Compound, Symmetry, Case, Functional, E_form [eV atom⁻¹], measured
LaAlZrO₅, C2, -, r²SCAN, -3.6, -
Mg3Zn2O5, Cmcm, -, r²SCAN, -2.4, -
Cu₂Hg₂O₅, P4₂/m, -, r2SCAN+rVV10, -0.4, -
Ga2SbAs3, P-3m1, -, r2SCAN+rVV10, 0.0, -
BaMgVF₆, C2, -, r2SCAN+U, -3.7, -
BiCrBPTe₆, P1, -, r²SCAN, -0.2, -
β-SrHfS₃, -, -, r2SCANh, -2.1, -
InGa₇As₈, F-43m, -, HSE, -0.4, -
SrC2, P2, -, GGA-PBEsol, 0.0, "SrC2 (I4/mmm): formation enthalpy = -18 kcal/mol, or -0.26 eV/atom (298 K)"
LiCo₂Rh, Pm, -, r²SCAN, -0.1, -
BiSc₂Se₅, C2/m, -, r2SCAN+rVV10, -1.3, -
VP₂O₆, C2/c, -, r2SCAN+U, -2.4, -
SrLa₂ZnO₅, Pna2₁, -, r²SCAN, -3.0, -
AgTiVO₅, Pnma, -, r²SCAN, -2.4, -
Zn₃ZrS₅, Pmn2₁, no spin, r2SCAN+rVV10, -1.2, -
Cr₂SnO₅, Pnna, -, r2SCAN+U+rVV10, -2.1, -
La₃O₄, C2/m, -, r²SCAN, -3.5, -
YOsAl, Imma, -, r²SCAN, -0.5, -
PtOF₂, P2₁2₁2, -, r2SCAN+rVV10, -1.1, -
Ac₂MgIn, Fm-3m, -, r²SCAN, -0.3, -
CaAlSn₅, P-3m1, -, r²SCAN, -0.2, -
Hf₂TaC, P4/nmm, -, r²SCAN, -0.5, -
Cs₃Fe₂Br₉, R-3c, -, r²SCAN, -1.3, -
AlPO₄, I-4, -, r2SCAN+rVV10, -2.9, "AlPO4 (hexagonal, P3121): formation enthalpy = -1734 kJ/mol (298.15 K)"
NiSe₂, Pnma, -, r2SCAN+rVV10, -0.3, "NiSe2 (Pa-3): formation enthalpy = -109 kJ/mol (give or take 0.044, at 298 K)"
CaRu2O6, P-31m, -, r²SCAN, -1.7, -
Cs₂₃Ti₁₂O₃₅, Cm, -, r2SCAN+U, -2.6, -
MgPNS₂, P-3, -, r2SCAN+rVV10, -0.8, -
Mo₃BN₅, P-1, -, r²SCAN, -0.7, -
W3Pb, Pm-3n, -, r²SCAN, 0.8, -
Sc3AlN4, Pmn21, -, r²SCAN, -1.9, -
GaBN₂, P2₁, -, r²SCAN, -1.0, -